Simulation summary

* strontium zirconium trioxide (SrZrO3) (Pnma, #62): optB88-vdW computed minimum direct band gap 3.769 eV
* zinc-blende aluminium arsenide (F-43m, #216): DFT-PBEsol computed minimum direct band gap 1.815 eV; vs lab value: smallest direct gap = 3.0 eV (approximate)
* 2H-copper(I) gallium oxide(11-20) slab, 7.4 Å film: DFT-PBEsol computed minimum direct band gap 0.708 eV; vs lab value: bulk CuGaO2 (Pna21): band gap = 1.47 eV (powder, diffuse reflectance absorption edge)
* ordered Ga0.5Al0.5P0.75As0.25(010) slab (Cm, #8), 3.9 Å film: HSE06@PBE computed minimum direct band gap 2.884 eV
* trigermanium tetranitride (Ge3N4), (0001)-cut slab, about 8 Å thick, with Sb for the outermost N: PBE0@PBE computed minimum direct band gap 1.931 eV
* BaLaBi (Imm2), (010) surface, 5.2 Å film: DFT-PBE (remark: doubtful: the gap is so narrow that the bands may be crossed or inverted) computed minimum direct band gap 0.051 eV
* CdHgTe3Zn(100) slab (Imm2, #44), 6.7 Å film: HSE06@PBE computed minimum direct band gap 1.831 eV
* AlO4ScZn(11-20) slab (R3m, #160), 6.4 Å film: DFT (LDA) computed minimum direct band gap 3.269 eV